[DFT-PBE] Ti4CN3 (space group P4/mmm, tetragonal), neutral carbon interstitial (C_i), 32-atom supercell: density of states within about 0.4 eV of the Fermi energy = 0.334 states/eV per atom
[DFT-PBE] RuIn3 (space group P42/mnm): atomic volume = 23.4 Å³ per atom
[MS2] Ga6PAs5 (space group P3m1), Si substituting for Ga (site 4 of 6), 1 in 18 (remark: doubtful: it includes the strain energy of another functional's geometry): substitution energy E_sub = 1.50 eV
[PBE+D3(BJ)] ordered GaTe0.5Se0.5 (space group P3m1, trigonal), 2D slab, 2-layer stack (remark: doubtful): CBM depth below vacuum = 4.49 eV
[DFT (LDA)] FeSb2, (010) film, about 13 Å thick (remark: doubtful): density of states within about 0.2 eV of the Fermi energy = 0.808 states/eV per atom
[DFT-HSE06] KCdSb (space group P4/nmm, tetragonal), (100) facet, film thickness 19.2 Å: CBM depth below vacuum = 2.66 eV
[DFT-PBEsol] PtSeTe (space group P3m1), neutral Te vacancy, 27-atom cell, from the pure elements (remark: doubtful: it includes the strain energy of another functional's geometry): defect formation enthalpy ΔHf = 2.36 eV
[MACE-MPA-0+D3(BJ) (machine-learned potential)] wurtzite CdO, (10-10) facet, film thickness 12.6 Å: E_surf = 0.92 J/m^2; vs observed: CdO (Fm-3m): mean surface energy 0.5 J/m² (rough surface enthalpy from heat of dissolution of powder, heat of solution calorimetry)
[SevenNet-0 (machine-learned potential)] ScGaO3 (space group C2/m, monoclinic): bulk modulus = 138 GPa
[MACE-MPA-0 (machine-learned potential)] Ba3EuO4 (space group Pm-3m, cubic): Debye temperature derived from elastic moduli = 301.0 K
[DFT-PBEsol] ordered Cd0.5Zn0.5Te (space group P-4m2, tetragonal), neutral zinc vacancy (V_Zn), vs. pure elements, 32 atoms/cell (remark: doubtful): defect formation enthalpy ΔHf = 2.04 eV
[HSEsol] zinc-blende CdS, (110) facet, film thickness 4.1 Å: CBM depth below vacuum = 3.65 eV; vs observed: CdS (P63mc): electron affinity 4.8 eV (single crystal, photoemission)
[DFT (LDA)] GaP, (110) facet, film thickness 5.8 Å: CBM depth below vacuum = 5.26 eV; vs observed: electron affinity 3.45 eV (single crystal, (110) face, cleaved surface, approximate preliminary value, photoemission)
[DFT-PBE] W2Ni3Si (space group P63/mmc, hexagonal), (10-10) facet, film thickness 12.3 Å: calculated Eg = 0.00 eV
[HSEsol] Ga7As4Sb3 (space group R3, rhombohedral): calculated Eg = 0.60 eV
[DFT-r2SCAN] Ti4HgPbC2 (space group P-6m2, hexagonal): density of states within about 0.2 eV of the Fermi energy = 0.353 states/eV per atom
[PET-OMat-S (machine-learned potential)] ordered In0.25Al0.625Ga0.125 (space group Fmmm, orthorhombic): atomic volume = 19.8 Å³ per atom
[PET-OMAD-S (machine-learned potential)] W2MoGe2Si4 (space group Fmm2): atomic volume = 13.9 Å³ per atom
[DFT-PBEsol] YPb2VO6 (space group Amm2, orthorhombic), (010) facet, film thickness 9.3 Å: VBM depth below vacuum = 6.08 eV
[DFT (LDA)] alpha-SnO, neutral oxygen vacancy (V_O), 32-atom host supercell, Sn-rich regime (remark: doubtful: it includes the strain energy of another functional's geometry): defect formation enthalpy ΔHf = 1.29 eV
[WC] chalcopyrite CuGaSe2 (space group I-42d, tetragonal): atomic volume = 22.2 Å³ per atom; vs observed: volume 21.76 Å³/atom (293 K, diffraction)
[PBE+D3(BJ)] In2Ga2As3Sb (space group Cm, monoclinic): calculated Eg = 0.00 eV
[MS2] TaWS4 (space group Cm, monoclinic), 2D slab, 2-layer stack: calculated Eg = 0.00 eV
[DFT-PBEsol] BC31, 2D slab: unit-cell parameter a = 9.885 angstrom, distance between the outermost atomic planes = 0.000 angstrom
[DFT-PBEsol] α-CuInSe2, (110) facet, film thickness 4.2 Å: CBM depth below vacuum = 4.14 eV; vs observed: CuInSe2 (I-42d): electron affinity 4.58 eV
[PET-OMAD-S (machine-learned potential)] InGaPSb (space group R3m, rhombohedral), (11-20) facet, film thickness 8.6 Å: E_surf = 0.34 J/m^2
[vdW-DF] ordered W0.5Mo0.5O3 (space group Pm, monoclinic), 2D slab, 2-layer stack: calculated Eg = 0.70 eV
[DFT-PBEsol] Fe2CoO3 (space group I4/mmm): unit-cell parameter a = 2.997 angstrom, c lattice constant = 12.64 angstrom, crystal density = 6.397 g cm⁻³, average nearest-neighbor distance ⟨dNN⟩ = 2.085 angstrom, minimum atomic pair distance r_min = 2.050 angstrom
[DFT-PBEsol] ordered Ge2.5Si0.5C (space group P3m1, trigonal), neutral carbon vacancy (V_C) (site 2 of 2), 32-atom supercell: density of states within about 0.4 eV of the Fermi energy = 0.199 states/eV per atom
[DFT-PBE] Zn4Si3GeN8 (space group P1, triclinic) (remark: doubtful): direction-averaged hole mass mh (harmonic mean) = 1.377 m_0
[DFT-PBE] Na2LiGa3S3Se3 (space group P31m), (10-10) surface, 11.1 Å film (remark: doubtful: the cells may differ in a second way, such as a distortion that only some of them made, so their differences needn't come from the stated change): CBM depth below vacuum = 3.91 eV
[DFT-PBEsol] parascandolaite (KMgF3), neutral magnesium vacancy (V_Mg), 40-atom supercell: calculated widest DOS gap near the Fermi level EF = 7.180 eV, calculated HOMO-LUMO gap = 0.000 eV